## SrNd3ON3 in P4/mmm, temperature: 600, doping: 20
r²SCAN results
conductivity mass with 10²⁰ electrons per cm³ at 600 K: 0.27 mₑ
complexity factor with 10²⁰ electrons per cm³ at 600 K: 1.6
peak power factor with electrons at 600 K for 10 fs along the best axis: 24.4 μW/(cm K²)
conductivity mass with 10²⁰ holes per cm³ at 600 K: 0.54 mₑ
complexity factor with 10²⁰ holes per cm³ at 600 K: 4.2
peak power factor with holes at 600 K for 10 fs along the best axis: 83.4 μW/(cm K²)

## Na4Al3Ge3O12I in P-43n
r²SCAN results
electronic permittivity: 2.46
lowest optical vibration at Γ: 39 cm⁻¹
highest vibration at Γ, with the longitudinal shift: 965 cm⁻¹
mean frequency of the polar vibrations: 115 cm⁻¹

## MgWO4 in Cmcm
r²SCAN results
volume: 13.2 Å³/atom
experiment: MgWO4 (P2/c): volume = 10.98 Å³/atom (diffraction)

## TiNiSi in F-43m
HSE06 results
calculated band gap: 1.03 eV

## Nb3Al2C in P4_132
r²SCAN results
root-mean-square Fermi velocity: 3.01 10⁵ m/s

## CuZnPS4 in I-4
HSE06 results
calculated band gap: 3.33 eV

## La3AlO6 in Cmc2_1
r²SCAN results
largest coupling of a longitudinal thickness vibration: 0.1 %
largest longitudinal piezoelectric strain coefficient: 1.5 pC/N
largest longitudinal piezoelectric stress coefficient: 0.20 C/m²
largest transverse coefficient e31,f of a clamped film: 0.47 C/m²
largest longitudinal piezoelectric voltage coefficient: 9.6 mV m/N
largest harvesting figure e31,f²/ε: 1.6 GPa

## LiIrSe2 in P-3m1
r²SCAN results
net magnetic moment: 0.00 μB/atom